According to HSE06+D3(BJ), triclinic C$_{32}$H$_{30}$O$_{8}$S$_{2}$ in P$\bar{1}$ (at p = 0.5 GPa) has a calculated bandgap energy of 1.19 eV.
According to PBEsol, rhombohedral EuCa$_{6}$ in R$\bar{3}$ (+1.2% (0001) biaxial strain) has a net spin moment of 1.08 Bohr magnetons per atom.
According to PET-MAD-S 1.6 (machine-learned potential), Mg2HfBiO6 in R3 (+1.2% biaxial strain in the (0001) plane) has a volume per atom of 12.1 Å3/atom.
According to LDA, hexagonal SrInAs in P$\bar{6}$m2 has a formation energy per atom of -0.62 eV atom⁻¹.
According to MACE-MPA-0 (machine-learned potential), rhombohedral La$_{2}$CoAlO$_{6}$ in R$\bar{3}$ has an elastic constant C$_{44}$ of 29.19 GPa, a Voigt-Reuss-Hill Poisson ratio ν$_{VRH}$ of 0.395, a speed of sound (longitudinal, polycrystalline) of 5.239 km s⁻¹, a shear sound speed (polycrystalline) of 2.184 km s⁻¹ and a Debye temperature Θ$_{D}$ from the average sound velocity of 324.8 K.
According to PET-OMat-S (machine-learned potential), cubic Y$_{3}$GeN in Pm$\bar{3}$m has an incompressibility of 91 GPa.
According to HSE06, hexagonal Pd$_{2}$Sn$_{3}$ in P6$_{3}$/mmc has a volume per atom of 21.4 Å3/atom.
According to PBEsol, cubic LaCo$_{2}$ in Fd$\bar{3}$m (spin polarisation off) has a cell length a of 7.129 Å, a density of 9.415 g cm⁻³ and an average nearest-neighbor distance of 2.666 Å. In the lab, LaCo2 (Fd-3m) shows a = 7.449 Å.
According to LDA+U, cubic Cu$_{2}$MoO$_{4}$ in Fd$\bar{3}$m has a hole effective mass (harmonic mean over directions) of 2.512 m₀.
According to r2SCAN, rhombohedral FeCo$_{5}$Pd in R3m (uniaxial ε_[11$\bar{2}$0] = -2.4%, ε$_{⊥}$ = 0) has an average DOS within approximately ±0.2 eV of the Fermi level of 0.798 states/eV per atom, a spin polarization near the Fermi level of -65.97 % and a maximum site-projected spin moment of 2.792 μ_B.
According to LAK, trigonal BaSr$_{2}$RuSb$_{2}$O$_{6}$ in P3m1 (+3% equibiaxial strain in (0001), other strain components zero) has an average DOS within approximately ±0.4 eV of the Fermi level of 0.297 states/eV per atom.
According to HSE06, V10Fe in C2/m has a formation energy per atom of 0.02 eV atom⁻¹.